2H-barium nickel trioxide (No. 194) / HSE / volume: 13.2 Å³ per atom [experiment: volume 13.20 Å³/atom (diffraction)]
monoclinic Ga<sub>2</sub>V<sub>2</sub>O<sub>7</sub> (No. 12), (010) facet, film thickness 12.8 Å / HSE (remark: doubtful) / ionization potential: 6.34 eV
Sc4SbBi3 (P2/c), (110) surface, 10.6 Å film / TASK / ionization potential: 3.99 eV
tetragonal MgIn<sub>9</sub>Ga<sub>2</sub> (No. 123), neutral missing indium atom (v<sub>In</sub>) (site 3 of 4), supercell of 24 atoms / DFT-LDA / density of states within about 0.4 eV of the Fermi level: 0.464 states/eV per atom
tetragonal WCoPt<sub>2</sub> (No. 139), (100) facet, film thickness 3.8 Å / r²SCAN+rVV10 / net moment: 0.49 μB per atom
orthorhombic copper germanium selenide (No. 44) / r²SCAN+rVV10 / density of states within about 0.4 eV of the Fermi level: 0.162 states/eV per atom
monoclinic CaHOAt (No. 12) / DD-RSH-CAM / calculated widest gap near the Fermi level: 4.426 eV / calculated gap between filled and empty levels: 4.426 eV
La5Pb3C (P63/mcm), N substituting for C, 1 in 4 / r²SCAN / substitution energy: -2.59 eV
hexagonal ScPt<sub>3</sub>Al<sub>2</sub> (No. 194), neutral platinum-on-scandium antisite defect (Pt<sub>Sc</sub>), supercell of 48 atoms / r²SCAN / density of states within about 0.4 eV of the Fermi level: 0.290 states/eV per atom
monoclinic ZrO2 (P21/c), Ga substituting for Zr, 1 in 8 / r²SCAN / largest spin moment on one atom: 0.613 μB
Mg3Y3Rh2Zn (P-62m) / PET-OMAD-S (machine-learned potential) / energy of formation: -0.50 eV per atom
TiNb3Si2 (Fmm2) / r²SCAN / energy of formation: -0.67 eV per atom
orthorhombic W<sub>3</sub>Mo<sub>13</sub> (No. 38), neutral missing molybdenum atom (v<sub>Mo</sub>) (site 2 of 7), molybdenum-rich, 32 atoms/cell / HSE (remark: doubtful: it includes the strain energy of another functional's geometry) / defect formation energy: 3.84 eV
orthorhombic SrAl<sub>4</sub>Ga<sub>2</sub> (No. 25) / GGA-PBEsol / volume: 21.1 Å³ per atom
orthorhombic Sc<sub>2</sub>ZrCoCu<sub>2</sub>Al<sub>3</sub> (No. 38), (010) facet, film thickness 5.7 Å / DFT-LDA (remark: doubtful: it includes the strain energy of another functional's geometry) / surface energy: 1.76 J/m²
B2 RhZn, (110) facet, film thickness 14.7 Å / HSE / work function: 4.77 eV
tetragonal HfAuAg (No. 129) / HSE / density of states within about 0.2 eV of the Fermi level: 0.417 states/eV per atom
hexagonal Zr<sub>3</sub>Ti<sub>3</sub>GeSi<sub>2</sub> (No. 189), (10-10) facet, film thickness 18.2 Å / HSE (remark: doubtful: it includes the strain energy of another functional's geometry) / surface energy: 2.55 J/m²
trigonal SrLaIr<sub>2</sub>Ga<sub>2</sub> (No. 164), ruthenium dopant on an iridium site (Ru<sub>Ir</sub>), substitution level 1/8 / GGA-PBEsol / density of states within about 0.4 eV of the Fermi level: 0.564 states/eV per atom
Pb4SnZnTe6 (P1), neutral Pb-on-Te antisite (next to 6 Pb), 36-atom cell / r²SCAN / calculated gap between filled and empty levels: 0.000 eV
Rb3FeO3 (C2/m), Mg substituting for Fe, 1 in 6 / DFT-LDA / net spin moment of the cell: 4 μB / largest spin moment on one atom: 3.777 μB
tetragonal InAlSe<sub>2</sub> (No. 140), (100) facet, film thickness 4.1 Å / r²SCAN / ionization potential: 5.56 eV
tetragonal Nb<sub>2</sub>Ir<sub>2</sub>In (No. 127) / r²SCAN / density of states within about 0.4 eV of the Fermi level: 0.490 states/eV per atom
B2 VRu (Pm-3m), Si substituting for V, 1 in 16 / r²SCAN / substitution energy: -1.74 eV
Ti10FeSb5 (C2), neutral Sb vacancy (next to 2 Fe and 8 Ti), 32-atom cell / PBEsol+DMFT / largest lasting moment of a d shell in the paramagnet: 0.339 μB / largest instantaneous moment of a d shell: 1.844 μB
Cu8Sn (I4/mmm), (110) surface, 11.0 Å film / MS-B86bl / density of states within about 0.2 eV of the Fermi level: 0.329 states/eV per atom
NbAu2Ag (P4/mmm) / GGA-PBEsol (remark: without LO-TO splitting) / top optical phonon: 201 cm⁻¹
Mo3ReS6Se2 (Pmm2), neutral Se interstitial, 24-atom cell / SOGGA (remark: doubtful: the cells may differ in a second way, such as a distortion that only some of them made, so their differences needn't come from the stated change) / density of states within about 0.4 eV of the Fermi level: 0.203 states/eV per atom
tetragonal V<sub>5</sub>Se<sub>4</sub> (No. 87), yttrium dopant on a vanadium site (Y<sub>V</sub>) (12-fold site), substitution level 1/15 / r²SCAN / substitution energy: 1.77 eV
monoclinic AsTe<sub>2</sub> (No. 12), bromine dopant on a tellurium site (Br<sub>Te</sub>) (3-fold site), substitution level 1/24 / optB88-vdW (remark: doubtful: it includes the strain energy of another functional's geometry) / substitution energy: -0.90 eV
CaMgYZn, (110) film, about 10 Å thick, with Li for the outermost Ca / optB88-vdW / density of states within about 0.2 eV of the Fermi level: 0.819 states/eV per atom
monoclinic PdPtNi<sub>3</sub>GeSi<sub>3</sub> (No. 6) / PET-OMat-S (machine-learned potential) / volume: 13.3 Å³ per atom